Simulation summary

Compound & Symmetry & Case & lab value & Theory & Volume per atom [A^3/atom] \\
\hline
L12 AlPt₃ & - & (110) biaxial strain, ε = -0.8% & - & MEAM (force field) & 14.4 \\
Mn2FeAl3 & P4/mmm & +1% biaxial strain in the (001) plane & - & GGA-PBEsol & 12.3 \\
C₃H₁₀Cl₂N₂O₄ & P1̄, triclinic & - & volume = 9.76 Å³/atom (100 K, diffraction) & HSE06+D3(BJ) & 9.8 \\
HgN₂ & C2/m, monoclinic & under 2 GPa & - & LDA & 16.4 \\